Calculated properties

r2SCAN gives ordered In0.6Al0.4As0.2Sb0.8 (Imm2) (on the lattice of In3Ga2AsSb4) a mean distance to the nearest neighbour of 2.706 Å and a mean distance from the Al site to its 4 nearest neighbours of 2.655 Å.
LDA predicts that Pb3STeSe (C2/m) (-1.2% biaxial strain in the (100) plane) has a hole mass (harmonic mean over directions) of 0.116 m_e.
BLYP gives RuGaC (P21/m) a density of states within about 0.4 eV of the Fermi level of 0.453 states/eV per atom.
HSE06 gives UCu2P2 (P-3m1) (+1.5% biaxial strain in the (10-10) plane) a calculated band gap of 0.00 eV.
LDA predicts that C15 ZrCr2 (Fd-3m) has a volume of 14.1 Å³/atom. When it is measured, the volume is 15.65 Å³/atom (diffraction).
PBEsol predicts that Nb3Mn5Co3Zn (P3m1) (-1.5% uniaxial strain along [0001]) has a mean transverse strain of 0.470 %.
SevenNet-l3i5 (machine-learned potential) gives Li4MnPd5 (P4/mmm) (remark: not the ground state) a lowest optical phonon at the zone centre (negative if imaginary) of 55.53 cm⁻¹.
r2SCAN predicts that CaPr2Sc2O7 (I4/mmm) (on the lattice of SrPr2Sc2O7) has a net moment of 0.33 μB/atom.